[GGA-PBE] MnP-type IrSi in Pnma, (100) surface, 8.4 Å film: electron work function = 4.99 eV; vs expt.: IrSi (Pnma): work function = 5.08 eV (photoemission in UHV)
[HSE06 hybrid DFT] hafnium monosilicide, (100) thin film, around 14 angstroms thick, outermost hafnium swapped out for scandium (remark: doubtful: this k-mesh is coarse for a metal): electron work function = 2.24 eV
[r2SCAN meta-GGA] D0a Ni₃Mo (100) surface, film thickness 4.2 Å: electron work function = 5.06 eV
[r2SCAN meta-GGA] Ni₂Co (0001) surface in P-3m1, #164, film thickness 18.0 Å: electron work function = 4.75 eV
[GGA-PBEsol] GaCoHf (10-10) surface in P-62m, #189, film thickness 17.9 Å: electron work function = 4.18 eV
[optB88-vdW] Cr₂Nb₂CN (110) surface in P4mm, #99, film thickness 4.3 Å: electron work function = 3.97 eV
[GGA-PBEsol] GaHg in P213, (001) surface, 11.4 Å film: electron work function = 4.26 eV
[GGA-PBE] Ni₂FeMn (100) surface in I-4m2, #119, film thickness 3.6 Å: electron work function = 4.07 eV
[r2SCAN meta-GGA] NiPd (10-10) surface in R-3m, #166, film thickness 6.1 Å: electron work function = 4.75 eV
[DFT-LDA] Zn₂CdMgO₄ (010) surface in Amm2, #38, film thickness 12.0 Å: electron work function = 5.74 eV
[optB88-vdW] iridium (110) surface, film thickness 16.3 Å: electron work function = 5.30 eV; vs expt.: work function = 5.42 eV (fcc, single crystal, (110) face, field emission retarding potential)
[GGA-PBEsol] ZnCuO₂ (110) surface in Pmma, #51, film thickness 3.9 Å: electron work function = 5.20 eV
[PBE+D3(BJ)] SnCu₂MgSe₄ (100) surface in C2/m, #12, film thickness 19.0 Å: electron work function = 5.31 eV
[GGA-PBEsol] ordered Zr₀.₅Ti₀.₅Si (100) surface in Pmn2₁, #31, film thickness 3.7 Å: electron work function = 4.09 eV
[GGA-PBEsol] Zr₂Cu (110) surface in C2/m, #12, film thickness 6.0 Å: electron work function = 3.46 eV
[GGA-PBEsol] BiMnSbTe₄, neutral V_Te (next to 3 Sb) in a sheet, 28 atoms/cell (remark: doubtful): electron work function = 4.22 eV